MoNiSr2O6 (I4/m, tetragonal), +3% uniaxial strain along [100] / PET-OMat-S (machine-learned potential) / atomic volume 12.7 A^3/atom; vs expt.: unstrained MoNiSr2O6 (I4/m): volume 12.16 Å³/atom (diffraction)
Al2MnScO6 (Pc, monoclinic) / DFT-r2SCAN / maximum spin magnetic moment on a single atom 3.760 Bohr magnetons
monoclinic HfO2 (P21/c), -1% biaxial strain in the (010) plane / DFT (LDA) / average electron effective mass 1.16 m₀
GaAl2As3 (Cmcm), at 4 GPa / DFT-PBEsol / near-Fermi-level density of states (DOS, window half-width ≈ 0.4 eV) 0.377 states/eV per atom
TiWSi (P-62m) / DFT-r2SCAN / near-Fermi-level density of states (DOS, window half-width ≈ 0.2 eV) 0.808 states/eV per atom
ZrSiO4 (Cmmm, orthorhombic) / HSE03 / calculated energy band gap 2.81 eV; vs expt.: ZrSiO4 (phase not stated): band gap 6.5 eV (approximate)
Al4GaInAs6 (C222, orthorhombic), -1.2% biaxial strain in the (001) plane / DFT-r2SCAN / distance from In to its farthest first-shell neighbor 2.599 Å / out-of-plane strain ε_⊥ for the (001) orientation 1.134 %
AuSbO2 (R-3m, rhombohedral) / PW91 / enthalpy of formation -0.60 eV atom⁻¹